With HSE, we obtain for wurtzite AlP (ε = +3% along [11-20], all other strain components zero) a calculated band gap of 2.36 eV. Experiment gives unstrained AlP (F-43m) a band gap of 2.45 eV (300 K). With rSCAN, we obtain for fluorite-type PtSn2 a DOS within ~0.2 eV of E_F of 0.321 states/eV per atom. With MS2, we obtain for GaAl7N8 (No. 156) a reciprocal of the direction-averaged inverse hole effective mass of 0.756 m_0. With GGA-PBE, we obtain for PdNi3Ge2Si2 (No. 6) a cell length a of 5.400 Å, a b of 3.444 Å, a length of lattice vector c of 5.906 Å, a volumetric mass density of 7.315 g/cc, an average nearest-neighbor distance ⟨d_NN⟩ of 2.350 Å and an angle β between the conventional lattice vectors a and c of 90.46 degrees. With r²SCAN, we obtain for Nb2CN (No. 129) (uniaxially strained by -2.4% along [001]) a volume per atom of 10.8 A^3/atom. With revPBE, we obtain for Fe4GeSi3 (No. 146) (remark: doubtful: it includes the strain energy of another functional's geometry) a formation energy per atom of -0.29 eV/atom. Calculations on an ultrathin sheet of MoS2 with WC yield a calculated minimum vertical band gap of 1.860 eV. With GFN1-xTB (tight binding), we obtain for NbSi7C8 (No. 156) a DOS within ~0.4 eV of E_F of 0.235 states/eV per atom. Calculations on Ga2TeSe (No. 187) with revPBE+D3(BJ) yield a volume per atom of 26.6 A^3/atom. Calculations on NaZnCO3F (No. 187) with mBJ yield an effective mass of electrons of 0.57 m_0. Calculations on SnSi5C6 (P3m1) (-1.6% biaxial strain in the (0001) plane) with PBE+D3 yield an effective mass of electrons of 0.48 m_0. Calculations on Zn3InScO6 (No. 160) (ε = +3% along [11-20], all other strain components zero) with r²SCAN yield an average nearest-neighbor distance ⟨d_NN⟩ of 2.007 Å, a minimum first-shell distance around Zn of 1.948 Å and a distance from Zn to its farthest first-shell neighbor of 2.076 Å. Calculations on ZnY2SnS6 (No. 187) with GGA-PBE (remark: doubtful) yield a DOS within ~0.2 eV of E_F of 0.192 states/eV per atom. Calculations on Sb2Se (P4/nmm) with PBE+D3(BJ) yield a formation energy per atom of 0.07 eV/atom. Calculations on CuAu-ordered InGaSb2 (P-4m2) (+1% biaxial strain in the (001) plane, other dimensions held) with DFT-LDA (remark: without LO-TO splitting) yield a highest-frequency Γ mode without LO–TO splitting of 199 cm^-1. With MEAM (force field), we obtain for B2 NiAl a Debye temperature from elastic constants of 507.0 K. Calculations on Ge3Sn (P3m1) with PBE+D3(BJ) (remark: without LO-TO splitting) yield a highest-frequency Γ mode without LO–TO splitting of 265 cm^-1. With rev-vdW-DF2, we obtain for Hf8C5 (No. 166) (+1% (0001) biaxial strain) a DOS within ~0.4 eV of E_F of 0.390 states/eV per atom. Calculations on chalcopyrite ZnSiP2 (No. 122) (lattice fixed to that of ZnGeP2) with RPBE yield an effective mass of electrons of 0.33 m_0. Experimentally, unstrained ZnSiP2 (I-42d) has an electron mass of 0.11 m_e. With rSCAN, we obtain for NaAgCl2 (P3m1) an effective mass of electrons of 0.42 m_0. Calculations on CdHgSeTe (No. 160) with PBE+D3 (remark: without LO-TO splitting) yield a highest-frequency Γ mode without LO–TO splitting of 161 cm^-1. With r²SCAN, we obtain for L12 Pt3Ag (No. 221) a volume per atom of 15.7 A^3/atom. Experiment gives it a volume of 14.83 Å³/atom (diffraction). Calculations on Pb2HfRuO6 (No. 225) with GGA-PBE yield a net magnetic moment μ of 0.20 Bohr magnetons per atom. With r²SCAN, we obtain for BaSrZr2O6 (P4/mmm) (+1% biaxial strain in the (001) plane) a cell length a of 4.220 Å, a length of lattice vector c of 8.316 Å, a volumetric mass density of 5.644 g/cc, an average nearest-neighbor distance ⟨d_NN⟩ of 2.261 Å, a minimum first-shell distance around O of 2.053 Å and a distance from O to its farthest first-shell neighbor of 2.110 Å.